Calculated properties

compound  symmetry  system  method  result  lab value
rutile SnO2  P42/mnm  -0.8% uniaxial strain along [001]  DFT (PBEsol)  unit-cell edge length a 4.776 angstrom; lattice constant c 3.180 angstrom; mass density 6.901 g/cm^3; mean nearest-neighbour (NN) spacing 2.061 angstrom; minimum first-shell distance around O 2.061 angstrom; maximum distance from O to its first-shell neighbors 2.066 angstrom  unstrained SnO2 (P42/mnm): a = 4.74, c = 3.187 Å (powder, room-temperature XRD); unstrained SnO2 (rutile, P42/mnm): density = 6.85 g/cm³
Sn5Ge3  P-43m  -  DFT (PBEsol)  unit-cell edge length a 6.223 angstrom; mass density 5.593 g/cm^3; mean nearest-neighbour (NN) spacing 2.681 angstrom; minimum first-shell distance around Sn 2.668 angstrom; maximum distance from Sn to its first-shell neighbors 2.778 angstrom  -
Cd3ZnTe4  Cm  -3% biaxial strain parallel to (001)  r2SCAN meta-GGA  unit-cell edge length a 16.39 angstrom; lattice constant b 4.411 angstrom; lattice constant c 7.999 angstrom; mass density 5.824 g/cm^3; mean nearest-neighbour (NN) spacing 2.723 angstrom; minimum first-shell distance around Cd 2.784 angstrom  -
WTi3O8  Cm  -2.4% biaxial strain parallel to (001)  DFT-LDA  unit-cell edge length a 9.537 angstrom; lattice constant b 3.807 angstrom  -
Cs4Si3Te3  Fmm2  -  r2SCAN meta-GGA  unit-cell edge length a 9.196 angstrom; lattice constant b 11.25 angstrom; lattice constant c 16.77 angstrom; mass density 3.826 g/cm^3; mean nearest-neighbour (NN) spacing 3.021 angstrom  -
BiSbSe2I2  Pmn2_1  -  PBE+D3(BJ)  unit-cell edge length a 4.152 angstrom; lattice constant b 8.634 angstrom; lattice constant c 10.49 angstrom; mass density 6.559 g/cm^3; mean nearest-neighbour (NN) spacing 2.873 angstrom; minimum first-shell distance around Sb 2.641 angstrom  -
WMo3Te8  P-6m2  -  rVV10  unit-cell edge length a 3.598 angstrom; lattice constant c 28.46 angstrom; mass density 7.766 g/cm^3; mean nearest-neighbour (NN) spacing 2.766 angstrom  -
Sn2PBr  Amm2  1.5 GPa  rVV10  unit-cell edge length a 4.227 angstrom; lattice constant b 4.303 angstrom; lattice constant c 11.92 angstrom; mass density 5.334 g/cm^3; mean nearest-neighbour (NN) spacing 2.777 angstrom; P-site bond distance averaged over the first neighbor shell 2.523 angstrom  -
CsRb5Au2Ge8  Pmm2  -0.8% biaxial strain parallel to (001)  DFT (PBEsol)  unit-cell edge length a 6.893 angstrom; lattice constant b 12.21 angstrom; lattice constant c 6.114 angstrom; mass density 4.953 g/cm^3; mean nearest-neighbour (NN) spacing 2.883 angstrom; minimum first-shell distance around Cs 3.536 angstrom  -
Mn3Fe5  Cmm2  6 GPa  DFT (PBEsol)  unit-cell edge length a 2.743 angstrom; lattice constant b 3.883 angstrom; lattice constant c 15.70 angstrom; mass density 8.815 g/cm^3; mean nearest-neighbour (NN) spacing 2.371 angstrom; minimum first-shell distance around Fe 2.377 angstrom  -
Nb4CN3  Pmm2  9 GPa  DFT (PBE)  unit-cell edge length a 2.956 angstrom; lattice constant b 5.694 angstrom; lattice constant c 5.110 angstrom; mass density 8.218 g/cm^3; mean nearest-neighbour (NN) spacing 2.213 angstrom; minimum first-shell distance around Nb 2.207 angstrom  -
YScGaN3  P3m1  -2% biaxial strain parallel to (0001)  DFT (PBE)  unit-cell edge length a 3.203 angstrom; lattice constant c 7.853 angstrom; mass density 5.847 g/cm^3; mean nearest-neighbour (NN) spacing 2.239 angstrom; minimum first-shell distance around Y 2.349 angstrom; maximum distance from Y to its first-shell neighbors 2.352 angstrom  -
Al2TaNbO8  Cm  uniaxial strain ∥ [010]: -1.5%  DFT (PBEsol)  unit-cell edge length a 12.24 angstrom; lattice constant b 3.721 angstrom; lattice constant c 6.484 angstrom; mass density 5.390 g/cm^3; mean nearest-neighbour (NN) spacing 1.859 angstrom; minimum first-shell distance around Ta 1.815 angstrom  -
TiO2 (anatase)  -  -  DFT (PBE)  unit-cell edge length a 3.806 angstrom; lattice constant c 9.704 angstrom; mass density 3.773 g/cm^3; mean nearest-neighbour (NN) spacing 1.949 angstrom; smallest separation between any titanium atom and another atom 1.949 angstrom  a = 3.78, c = 9.52 Å (anatase), density = 3.79 g/cm³ (anatase, single crystal)
Hf2Zr2NbC3N2  Imm2  -  r2SCAN meta-GGA  unit-cell edge length a 3.257 angstrom; lattice constant b 4.570 angstrom; lattice constant c 16.22 angstrom; mass density 9.577 g/cm^3; mean nearest-neighbour (NN) spacing 2.276 angstrom; minimum first-shell distance around N 2.283 angstrom  -
LaZr3Si4  Pm  -0.75% biaxial strain parallel to (001)  r2SCAN meta-GGA  unit-cell edge length a 5.471 angstrom; lattice constant b 3.788 angstrom; lattice constant c 7.513 angstrom; mass density 5.600 g/cm^3; mean nearest-neighbour (NN) spacing 2.626 angstrom; minimum first-shell distance around Si 2.446 angstrom  -
Ga2TeSe  P-6m2  3 GPa  PBE+D3(BJ)  unit-cell edge length a 3.865 angstrom; lattice constant c 15.43 angstrom; mass density 5.757 g/cm^3; mean nearest-neighbour (NN) spacing 2.478 angstrom; minimum first-shell distance around Ga 2.394 angstrom; maximum distance from Ga to its first-shell neighbors 2.611 angstrom  -
Ca2MgCdN2I2  Cmm2  -  DFT (PBEsol)  unit-cell edge length a 7.624 angstrom; lattice constant b 7.979 angstrom; lattice constant c 6.695 angstrom; mass density 4.067 g/cm^3; mean nearest-neighbour (NN) spacing 2.344 angstrom  -
Cu3CSe  Pmmm  -  DFT (PBE)  unit-cell edge length a 2.791 angstrom; lattice constant b 3.845 angstrom; lattice constant c 6.531 angstrom; mass density 6.673 g/cm^3; mean nearest-neighbour (NN) spacing 2.103 angstrom  -
PbCaTi2O6  P4/mmm  at 4.5 GPa  DFT (PBEsol)  unit-cell edge length a 3.849 angstrom; lattice constant c 7.708 angstrom; mass density 6.382 g/cm^3; mean nearest-neighbour (NN) spacing 2.072 angstrom; minimum first-shell distance around Ti 1.889 angstrom; maximum distance from Ti to its first-shell neighbors 1.965 angstrom  -
wurtzite AlN  P63mc  +0.75% biaxial strain in the (0001) plane  DFT (PBEsol)  unit-cell edge length a 3.138 angstrom; lattice constant c 4.966 angstrom; mass density 3.214 g/cm^3; mean nearest-neighbour (NN) spacing 1.901 angstrom; minimum first-shell distance around N 1.901 angstrom; maximum distance from N to its first-shell neighbors 1.907 angstrom  unstrained AlN (hexagonal, P63mc): density = 3.28 g/cm³; unstrained AlN (wurtzite, P63mc): a = 3.11, c = 4.97 Å
Hf2TaNbC4  P2/m  -  DFT (PBE)  unit-cell edge length a 5.575 angstrom; lattice constant b 3.218 angstrom; lattice constant c 5.593 angstrom; mass density 11.91 g/cm^3; mean nearest-neighbour (NN) spacing 2.264 angstrom  -
Cu2CdGeSe4  I-42m  -  DFT (PBE)  unit-cell edge length a 5.835 angstrom; lattice constant c 11.24 angstrom; mass density 5.451 g/cm^3; mean nearest-neighbour (NN) spacing 2.467 angstrom  a = 5.747, c = 11.051 Å (powder X-ray diffraction), density = 5.45 g/cm³ (α, stannite type)
W3MoO12  Pmm2  -4.5% biaxial strain parallel to (001)  DFT (PBEsol)  unit-cell edge length a 5.080 angstrom; lattice constant b 10.17 angstrom; lattice constant c 4.226 angstrom; mass density 6.388 g/cm^3; mean nearest-neighbour (NN) spacing 1.789 angstrom; minimum first-shell distance around Mo 1.699 angstrom  -
Ni2SiO4 spinel  -  +2.4% biaxial strain parallel to (111)  DFT (PBEsol)  unit-cell edge length a 8.090 angstrom; mass density 5.263 g/cm^3; mean nearest-neighbour (NN) spacing 1.782 angstrom; minimum first-shell distance around Si 1.672 angstrom; maximum distance from Si to its first-shell neighbors 1.677 angstrom; strain component in the direction normal to (111) -2.299 %  Ni2SiO4 (spinel, Fd-3m): a = 8.02 Å (high-pressure phase); unstrained Ni2SiO4 (spinel, Fd-3m): density = 5.35 g/cm³ (298 K, X-ray)
Ag5Cl4Br  C2/m  +3% biaxial strain parallel to (001)  DFT (PBEsol)  unit-cell edge length a 13.24 angstrom; lattice constant b 4.010 angstrom; lattice constant c 9.094 angstrom; mass density 6.019 g/cm^3; mean nearest-neighbour (NN) spacing 2.680 angstrom; minimum first-shell distance around Br 2.750 angstrom  -
HfSnS4  P-3m1  +1.6% biaxial strain parallel to (0001)  PBE+D3(BJ)  unit-cell edge length a 3.690 angstrom; lattice constant c 11.47 angstrom; mass density 5.224 g/cm^3; mean nearest-neighbour (NN) spacing 2.572 angstrom; minimum first-shell distance around Hf 2.556 angstrom; maximum distance from Hf to its first-shell neighbors 2.556 angstrom  -
ZnCdSn2O6  Cm  uniaxial strain ∥ [001]: -2.25%  DFT (PBE)  unit-cell edge length a 11.67 angstrom; lattice constant b 3.280 angstrom; lattice constant c 7.653 angstrom; mass density 6.095 g/cm^3; mean nearest-neighbour (NN) spacing 2.052 angstrom; minimum first-shell distance around Cd 2.135 angstrom  -
Zn3P2  Pn-3m  -  DFT (PBEsol)  unit-cell edge length a 5.620 angstrom; mass density 4.828 g/cm^3; mean nearest-neighbour (NN) spacing 2.434 angstrom  Zn3P2 (P42/nmc): density = 4.55 g/cm³ (288 to 298 K)
BaSrHfTiO6  Pmmm  uniaxial strain ∥ [001]: -0.75%  DFT (PBE)  unit-cell edge length a 4.115 angstrom; lattice constant b 5.777 angstrom; lattice constant c 5.724 angstrom; mass density 6.679 g/cm^3; mean nearest-neighbour (NN) spacing 2.178 angstrom; minimum first-shell distance around Ti 1.976 angstrom  -
K5Cl4I  R-3m  2 GPa  DFT (PBEsol)  unit-cell edge length a 4.380 angstrom; lattice constant c 53.84 angstrom; mass density 2.585 g/cm^3; mean nearest-neighbour (NN) spacing 3.076 angstrom; minimum first-shell distance around K 3.048 angstrom; maximum distance from K to its first-shell neighbors 3.330 angstrom  -
GaAlB2N4  P3m1  4 GPa  rev-vdW-DF2  unit-cell edge length a 2.786 angstrom; lattice constant c 9.469 angstrom; mass density 4.549 g/cm^3; mean nearest-neighbour (NN) spacing 1.722 angstrom; minimum first-shell distance around N 1.523 angstrom; maximum distance from N to its first-shell neighbors 1.876 angstrom  -